Calculated properties

We ran PET-MAD-S 1.6+D3(BJ) (machine-learned potential) on 1T-tin(IV) selenide (ε_[11̄00] = +2%, uniaxial) (remark: without LO-TO splitting) and found that its highest zone-center phonon is 250 cm-1.

We ran DFT-PBEsol on half-Heusler HfCoBi [F-43m] (remark: without LO-TO splitting) and found that its highest zone-center phonon is 222 cm-1.

We ran DFT-PBE on antifluorite lithium sulphide (remark: without LO-TO splitting) and found that its highest zone-center phonon is 372 cm-1. Measurements on Li2S (Fm-3m) find a highest zone-centre phonon of 373 cm⁻¹ (powder, Raman spectroscopy).

We ran PET-OMat-S (machine-learned potential) on Pd₂MnNiO₄ [C2/m] (remark: without LO-TO splitting) and found that its highest zone-center phonon is 623 cm-1.

When wurtzite CdSe [P63mc] (-2.4% biaxial strain in the (0001) plane) is calculated with DFT (r2SCAN) (remark: without LO-TO splitting), the highest zone-center phonon is 190 cm-1.

When ordered Sn₀.₁₂₅Si₀.₈₇₅ [Amm2] (biaxially strained by +1% in the (001) plane) is calculated with DFT-PBEsol (remark: doubtful: differences from other cells or methods may come from unequal k-meshes, smearings or other settings; without LO-TO splitting), the highest zone-center phonon is 480 cm-1.

When arsenic tritelluride [C2/m] is calculated with PET-MAD-S 1.6+D3(BJ) (machine-learned potential) (remark: without LO-TO splitting), the highest zone-center phonon is 200 cm-1. In the lab, it shows a highest zone-centre phonon of 200 cm⁻¹ (alpha, monoclinic, powder, 300 K, Raman spectroscopy).

We ran SevenNet-0 (machine-learned potential) on SiCO₄ [P2] (+4.5% (001) biaxial strain, out-of-plane dimension fixed) (remark: without LO-TO splitting) and found that its highest zone-center phonon is 1187 cm-1.